Calculated properties

At the GGA-PBE level, a (1 1 1)-oriented surface of geversite (PtSb2) (7.5 Å thick layer) (remark: doubtful: the cell's symmetry or starting geometry may have kept it from a lower structure) shows a work function Φ of 4.5 eV. According to rev-vdW-DF2, a (11-20)-oriented CHfNTa surface (R3m) (7.9 Å thick layer) has a work function Φ of 3.9 eV. When C (graphene, P63/mmc) is measured, the work function is 4.6 eV (monolayer). At the DFT-LDA level, a freestanding sheet of graphite (C) (P63/mmc) (thickness of 2 layers) (remark: doubtful) shows a work function Φ of 4.5 eV. At the DFT-LDA level, a (010) thin film of TaW (approximately 12 Å thick, {110} in cubic notation, with niobium replacing the outermost tantalum) shows a work function Φ of 4.4 eV. According to GGA-PBE, a (1 1 0)-oriented BiIn surface (F-43m) (19.3 Å thick layer) has a work function Φ of 4.1 eV. As measured, V (Im-3m) has a work function of 4.44 eV (contact potential). According to vdW-DF-C09, a (1 1 0)-oriented V surface (Im-3m) (8.4 Å thick layer) has a work function Φ of 4.5 eV. When Bi (A7, R-3m) is measured, the work function is 4.36 eV (photoelectric). According to PBEsol+D3(BJ), a (0001)-oriented rhombohedral Bi surface (15.5 Å thick layer) has a work function Φ of 4.1 eV. At the GGA-PBE level, a (1 0 0)-oriented Ir2LaSi2 surface (I4/mmm) (6.2 Å thick layer) shows a work function Φ of 4.1 eV.